BaPd2Zn2 (space group I4/mmm, #139) was studied in r²SCAN+rVV10, harmonic, where its min. optical phonon freq. at Γ (DFT-r2SCAN, neg. if imag.) equals 51 cm⁻¹, its highest zone-centre mode frequency from r²SCAN, neglecting LO–TO splitting equals 175 cm⁻¹, its ω_min at cell-doubling q-points (r2SCAN, negative if imaginary) equals 23 cm⁻¹, its most negative vibrational frequency with the r2SCAN meta-GGA (0 if all frequencies are real) equals 0 cm⁻¹, its highest lattice vibrational frequency from the r2SCAN meta-GGA equals 186 cm⁻¹ and its mean phonon wavenumber at the r²SCAN level equals 113 cm⁻¹.
Within r²SCAN+rVV10, AgCuAl2Te4 (space group I-4, #82) is found to have a shear modulus of 21 GPa and a modulus of elasticity in tension of 57 GPa.
Within r²SCAN+rVV10, La2Au3Sb (space group Pmm2, #25) is found to have an E_form of -0.94 eV atom⁻¹.
Within r2SCAN, Cd2SiO4 (space group Fddd) is found to have a r2SCAN electronic dielectric constant of 3.67.
A (201)-oriented surface of YIrSi (space group Pnma, #62) was studied in r²SCAN+rVV10, where its specific surface energy equals 1.83 J/m^2.
V_O (q = 0) in Ag2ZrTeO6 (space group R-3, #148) was studied in HSE06, where its change in total supercell magnetisation on introducing a vacancy equals 0.00 Bohr magnetons.
A (100)-oriented surface of LiY3Te4 (space group I4/mmm, #139) was studied in r2SCAN, where its adsorption energy of intact NH3 (r²SCAN) equals -1.02 eV.
Within r2SCAN, Rb2Zn5As4 (space group Cmcm, #63) is found to have a shear modulus of 32 GPa and a modulus of elasticity in tension of 79 GPa.
Within HSE06, Lu2SiO5 (space group C2/c, #15) is found to have a net magnetic moment μ of 0.00 μ_B/atom.
Within r2SCAN, LaMg3Ru (space group Pnma) is found to have a density of 4.47 g cm⁻³, an E_compound − E_competing phases of 28 meV per atom, a cohesive energy of the solid of 3.23 eV atom⁻¹ and an electronic density of states at the Fermi level N(EF) of 0.64 per eV per atom.
Within rev-vdW-DF2, AgSbTe (space group C2/m, #12) is found to have a density of 6.50 g cm⁻³, an E_compound − E_competing phases of 130 meV per atom and an electronic density of states at the Fermi level N(EF) of 0.17 per eV per atom.
Ba2AgScO4 (space group P4/mmm, #123) was studied in r2SCAN, where its E_form equals -2.71 eV atom⁻¹.
Within HSE06, Lu12Ta3MoO28 (space group P1, #1) is found to have a computed Eg of 2.25 eV.
Al8TiGe7O28 (space group P1) was studied in HSE06, where its volume per atom equals 11.6 Å3/atom.
BiSc6S4 (space group Cmcm, #63) was studied in r²SCAN+rVV10, where its volume per atom equals 19.5 Å3/atom.
Within r2SCAN, a single cadmium impurity atom in ZrTiN2 (space group R-3m, #166) is found to have a solution energy of Cd on the Zr site of 1.85 eV, a solution energy of Cd on the Zr site at saturation of 1.85 eV and a Cd_Zr defect relaxation volume ΔV_rel of 1.6 Å^3.
Within r²SCAN+rVV10, a (100)-oriented surface of AgZnGaTe3 (space group Cm, #8) (remark: may be polar) is found to have a specific surface energy of 0.48 J/m^2.
Within r²SCANh, Mg15CdGa8P8N32 (space group P1, #1) is found to have an E_form of -0.95 eV atom⁻¹.
Within r2SCAN, V2Si (space group I4/mcm) is found to have a mean E_vac for a set of vacancies of 2.40 eV.
Within r²SCAN+rVV10, Li (space group Im-3m) (no spin) is found to have a volume per atom of 21.0 Å3/atom. In the lab, Li (Im-3m) shows a volume of 21.61 Å³/atom (293 K, diffraction).
Within r²SCAN+rVV10, Sc6CoCu5 (space group Immm, #71) is found to have a bulk elastic modulus of 98 GPa.
Within RPBE, the (010) surface of Sc3Sb2Se (space group Immm) (remark: on (010), next to Sb and Sc) is found to have a RPBE activation energy for H2 dissociation from the gas phase of 1.403 eV and a DFT-RPBE transition state energy for dissociative chemisorption of H2 of 1.40 eV.
F_i in triclinic WO3 was studied in the study of a defect (r²SCAN, against HSE06's band edges), where its ΔEf of the defect at midgap under optimal growth conditions for its formation equals 2.59 eV and its formation energy of the interstitial with the Fermi level at midgap, referenced to the pure element equals 0.12 eV.
Within the Bethe-Salpeter equation (on r²SCAN's bands, from HSE06's gap), β-SbBr3 (gap: HSE06) is found to have a first optically allowed excitonic transition energy (using the HSE06 bandgap) of 3.20 eV.
Within r2SCAN, the (331) surface of Au2TiAl (space group Fm-3m) is found to have a workfunction of 4.55 eV.
Mn31InN32 (space group I4/mmm, #139) was studied in r2SCAN, where its shear modulus equals 125 GPa and its modulus of elasticity in tension equals 310 GPa.
Sc5Ru (space group C2/m, #12) was studied in r2SCAN, where its E_form equals -0.22 eV atom⁻¹.
BiInS2 (space group P2_1/c, #14) was studied in HSE06, where its E_form equals -0.39 eV atom⁻¹.
Within r2SCAN, a (101)-oriented surface of ZrGeSb (space group P4/nmm, #129) is found to have an adsorption energy of intact H2O (r²SCAN) of -1.17 eV.
Within r²SCAN+rVV10, a (31-1)-oriented surface of Ta6Mo (space group C2/m, #12) is found to have a workfunction of 4.91 eV.
Cu16Hg7OsSi8Te24S8 (space group Cm, #8) was studied in r²SCAN+rVV10, where its E_form equals -0.15 eV atom⁻¹.
Within r²SCAN+U, cubic Y2O3 (space group Ia-3) is found to have a net magnetic moment μ of 0.00 μ_B/atom.